First-principles data

Compound & Symmetry & Functional & Result & measured \\
\hline
Ti3Sn7O20 & Cmmm & DD-r2SCANH with spin-orbit coupling & theoretical energy band gap 4.41 eV & - \\
β-hafnium & - & DFT (r2SCAN) & volume per atom 22.2 Å3/atom & Hf (P63/mmc): volume = 22.35 Å³/atom (diffraction) \\